SrCa2TeO6 in R-3 by HSE => volume 14.3 Å³ per atom
tetragonal ZrO2, -2% uniaxial strain along [001] by MS-B86bl => volume 11.4 Å³ per atom; vs measured: unstrained ZrO2 (P42/nmc): volume 11.13 Å³/atom (diffraction)
CsAcTeSe in R3m, +0.5% uniaxial strain along [11-20] by GGA-PBEsol => theoretical band gap 1.89 eV
GaAl3N2P2 in Pm, +1.5% uniaxial strain along [001] by GGA-PBEsol => theoretical band gap 0.49 eV
Mg2CdHg4Te7 in R3m by PET-OMat-S+D3(BJ) (machine-learned potential) => elastic constant C44 10.49 GPa, Poisson's ratio (Hill average) 0.359, longitudinal speed of sound in a polycrystal 2.930 km/s, transverse speed of sound in a polycrystal 1.376 km/s, elastic Debye temperature 141.7 K
Na2CdF6 in Fm-3m by r²SCAN => formation energy -1.90 eV per atom
Ra2LaBiO6 in C2/m by DFT-LDA => volume 17.0 Å³ per atom
In5NAs3Sb in R3m, at 1 GPa by GGA-PBEsol => lowest optical phonon at the zone centre (negative if imaginary) 25.13 cm⁻¹
ordered W0.75Mo0.25N in P-6m2 by LAK => volume 10.5 Å³ per atom
cubic LaH2 by r²SCAN => lattice constant a 5.666 Å, density 5.145 g/cm³, mean distance to the nearest neighbour 2.454 Å, mean distance from La to its 8 nearest neighbours 2.454 Å; vs measured: a = 5.669 Å (fcc), density 5.14 g/cm³ (fcc)
ordered RbAl0.25Ga0.75Si0.5Ge0.5 in Imm2, +2.4% uniaxial strain along [001] by PET-MAD-S 1.6+D3(BJ) (machine-learned potential) => lowest optical phonon at the zone centre (negative if imaginary) 48.19 cm⁻¹
NbMoRh2Pt2Zn2 in C222 by GGA-PBEsol => volume 14.4 Å³ per atom
Ti3Fe2Ga3 in P-62m by GGA-PBEsol => density of states within about 0.2 eV of the Fermi level 0.740 states/eV per atom, shear modulus (Hill average) 81.80 GPa, Young's modulus (Hill average) 208.2 GPa, elastic constant C11 261.8 GPa, elastic constant C12 108.1 GPa, elastic constant C13 96.03 GPa
Mo2IrNi in P4/mmm by PET-OMAD-S (machine-learned potential) => volume 13.7 Å³ per atom
CsRbGeBr4 in I4mm by r²SCAN => lowest optical phonon at the zone centre (negative if imaginary) -59.03 cm⁻¹
Au3Zn in P63/mmc by r2SCAN+rVV10 => density of states within about 0.2 eV of the Fermi level 0.274 states/eV per atom
Hg2Zn4TeSSe4 in C2 by Stillinger-Weber (force field) => bulk modulus 64 GPa
CuNO3 in R-3c by PBEsol+U => bulk modulus 63 GPa
LiZrRhSn in F-43m by WC => electron effective mass 2.70 electron masses
BaIrGe2 in R-3m by r²SCAN (remark: without LO-TO splitting) => highest zone-center phonon 191 cm⁻¹
YGa in Cmcm by PET-MAD-S 1.6 (machine-learned potential) (remark: without LO-TO splitting) => highest zone-center phonon 197 cm⁻¹
MgCu2Se2 in R-3m by HSE12s => theoretical smallest direct gap 1.588 eV
ordered InGa0.5Al0.5Sb0.5As2.5 in Cm, +1.5% uniaxial strain along [001] by BEEF-vdW => volume 28.4 Å³ per atom
ordered In0.5Al0.5N in P3m1, at 2 GPa by r²SCAN => lattice constant a 3.295 Å, lattice constant c 5.439 Å, density 5.514 g/cm³, mean distance to the nearest neighbour 1.944 Å, shortest distance from Al to its first shell of neighbours 1.853 Å, longest distance from Al to its first shell of neighbours 1.978 Å
ordered In0.4Al0.6P0.4Sb0.6 in R3m by r2SCAN+D4 => formation energy -0.28 eV per atom
HfZrSe3Te in P3m1 by rVV10 => lowest optical phonon at the zone centre (negative if imaginary) 23.02 cm⁻¹
AgCu8 in I4/mmm, +2.4% biaxial strain in the (001) plane by GFN1-xTB (tight binding) => volume 14.7 Å³ per atom
TaSc2Ru3 in P4/mmm by GGA-PBEsol => bulk modulus 189 GPa
SrCaMgN6C6O6 in R3 by HISS (remark: doubtful) => electron effective mass 1.67 electron masses
BaBS3 in P1 by r²SCAN (remark: doubtful) => hole mass (harmonic mean over directions) 1.910 m_e
Nb8Ga in Fmmm by optB86b-vdW => theoretical band gap 0.00 eV
CaPbF6 in Fm-3m, at 2 GPa by SCAN+rVV10 => theoretical smallest direct gap 4.612 eV